Compound  Symmetry  System  Functional  Remark  Result  measured
In2MnZnF6  Fm-3m  -  BEEF-vdW  -  largest spin moment on one atom 4.577 μB  -
MnAu2Ga  Fm-3m  (110) surface, 6.7 Å film  PBEsol  -  calculated band gap 0.00 eV  -
Li2TiTeO6  R3  Cd substituting for Li (3-fold site), 1 in 8  r2SCAN+rVV10  -  calculated widest gap near the Fermi level 2.809 eV; calculated gap between filled and empty levels 0.000 eV  undoped Li2TiTeO6 (Pnn2): band gap 3.67 eV
copper indium sulfide (010) surface  Pna2_1  film 15.5 angstroms in thickness  HISS  -  electron affinity 4.11 eV  CuInS2 (chalcopyrite, I-42d): electron affinity 4.04 eV
Co-Cu-Al compound CoCu3Al4  P4/mmm  -  MACE-MPA-0 (machine-learned potential)  -  lowest optical phonon at the zone centre (negative if imaginary) 88.96 cm⁻¹  -
hcp nickel  P6_3/mmc  Pd at a substitutional site, substituted fraction x = 1/36  r2SCAN  -  density of states within about 0.4 eV of the Fermi level 1.376 states/eV per atom; spin polarisation near the Fermi level -78.16 %; net spin moment of the cell 24.28 μB; largest spin moment on one atom 0.761 μB  -
Ag1 Ga1 O1 S1 (001) surface  P2_1/c  film 11.6 angstroms in thickness  HSE06  -  electron affinity 4.13 eV  -
zirconium silicide Zr8Si  I4/mmm  -  r2SCAN  -  energy of formation -0.15 eV per atom  -
cesium palladium fluoride CsPdF6  R-3m  -  r2SCAN  -  lattice constant a 7.940 Å; lattice constant c 7.871 Å  -
Cd3 S1 Se4 Zn2  R3m  -  r2SCAN+D4  -  energy of formation -0.78 eV per atom  -
Sc2C  P-3m1  B substituting for C, 1 in 9  HSE06  -  density of states within about 0.4 eV of the Fermi level 0.536 states/eV per atom  -
stannite copper zinc germanium sulfide  -  Zn-site Cd, substituted fraction x = 1/5  PET-OMat-S (machine-learned potential)  -  substitution energy 0.38 eV  -
sodium lutetium palladium oxide NaLuPd6O8  Pm-3  neutral O vacancy defect, supercell size: 32 atoms  SCAN  -  calculated gap between filled and empty levels 0.000 eV  -
Fe2 O14 P4 Pb1  P-1  neutral Pb on the Fe site (site 2 of 2), pure-element reservoirs, 42-atom supercell  r2SCAN  not the ground state  defect formation energy 3.00 eV  -
delafossite YCuO2  R-3m  Cu-site P, substituted fraction x = 1/13  HSE06+SOC  -  calculated widest gap near the Fermi level 2.062 eV; calculated gap between filled and empty levels 2.062 eV; net spin moment of the cell 1.999 μB; largest spin moment on one atom 0.628 μB; largest orbital moment on one atom, in size 0.002 μB  undoped YCuO2 (phase not stated): optical gap 3.5 eV
potassium thallium telluride KTlTe2  I4/mcm  Tl-site Sn, substituted fraction x = 1/8  LDA  doubtful: it includes the strain energy of another functional's geometry  substitution energy -0.49 eV  -
Ca1 Co2 P1 Si1  I4mm  -  r2SCAN+rVV10  -  energy of formation -0.74 eV per atom  -
Ba-Cu-Al compound BaCu2Al  P6_3/mmc  -  r2SCAN  -  volume 23.0 Å³ per atom  -
palladium platinum germanide PdPtGe  P4/nmm  (100) facet, film 3.8 angstroms in thickness  r2SCAN  -  surface energy 1.30 J/m²  -
monoclinic indium germanate  -  In-site W, substituted fraction x = 1/6  HSEsol  doubtful: the moment doesn't fit the electron count, so bands are partly filled on this k-mesh  calculated widest gap near the Fermi level 3.447 eV; calculated gap between filled and empty levels 0.000 eV; net spin moment of the cell 2.75 μB; largest spin moment on one atom 1.548 μB  undoped In2Ge2O7 (C2/m): band gap 4.43 eV
TiCu2  Cmcm  (010) surface, 11.3 Å film  PBEsol  -  surface energy 1.88 J/m²  -
Nb-Mo compound Nb2Mo  I4/mmm  (100) facet, film 8.0 angstroms in thickness  PBEsol  -  work function 3.85 eV  -
C4 Mn1 Mo5 N4 Ru2  P-3m1  pair in the far arrangement  SCAN+rVV10  -  density of states within about 0.4 eV of the Fermi level 0.554 states/eV per atom  -
Pt-Ag-Cu compound PtAg2Cu4  R3m  (11-20) facet, film 4.1 angstroms in thickness  HSE06  -  calculated band gap 0.00 eV  -